WMoSe4 (R3m) / hybrid DFT (HSE06) / calculated largest eigenvalue gap in the neighborhood of the Fermi level: 1.414 eV / calculated ε(lowest unoccupied) − ε(highest occupied): 1.414 eV; vs lab value: Mo0.5W0.5Se2 (monolayer, P63/mmc): optical gap 1.57 eV (monolayer, 300 K, photoluminescence)
In3Ga5P7As (Cm), neutral P vacancy (site 4 of 7), 32-atom cell / hybrid DFT (HSE06) / calculated largest eigenvalue gap in the neighborhood of the Fermi level: 0.596 eV / calculated ε(lowest unoccupied) − ε(highest occupied): 0.000 eV
ringwoodite (Mg2SiO4), Pt_Si, substituted fraction x = 1/8 / hybrid DFT (HSE06) / calculated largest eigenvalue gap in the neighborhood of the Fermi level: 2.733 eV / calculated ε(lowest unoccupied) − ε(highest occupied): 1.421 eV / net μ_spin per cell: 2 Bohr magnetons / maximum site-projected spin moment: 1.113 Bohr magnetons; vs lab value: undoped Mg2SiO4 (forsterite, Pnma): band gap 8.7 eV (300 K, normal-incidence specular reflectance)
Sb2S3, Vac_Sb^{×} (site 2 of 2) in a sheet, 30 atoms/cell / hybrid DFT (HSE06) / calculated largest eigenvalue gap in the neighborhood of the Fermi level: 0.878 eV
Rb2LiInF6 (Fm-3m), Vac_In^{×}, 40 atoms/cell / RS-DDH / calculated largest eigenvalue gap in the neighborhood of the Fermi level: 8.646 eV / calculated ε(lowest unoccupied) − ε(highest occupied): 1.610 eV / net μ_spin per cell: 3 Bohr magnetons / maximum site-projected spin moment: 0.461 Bohr magnetons
Fe3Al2Si3 (P-1), Sn_Si (11-fold site), doped with 16.7% tin / MGGAC / calculated largest eigenvalue gap in the neighborhood of the Fermi level: 0.415 eV / calculated ε(lowest unoccupied) − ε(highest occupied): 0.415 eV; vs lab value: undoped Fe3Al2Si3 (P-1): band gap 0.18 eV (polycrystal, Arrhenius plot of resistivity)
SiN2 (Pa-3), W substituting for Si, 1 in 16 / DFT (LDA) / calculated largest eigenvalue gap in the neighborhood of the Fermi level: 2.564 eV / calculated ε(lowest unoccupied) − ε(highest occupied): 0.058 eV
Ba2Nb2O7 (C2/m) / hybrid DFT (HSE06) / calculated largest eigenvalue gap in the neighborhood of the Fermi level: 5.847 eV / calculated ε(lowest unoccupied) − ε(highest occupied): 5.847 eV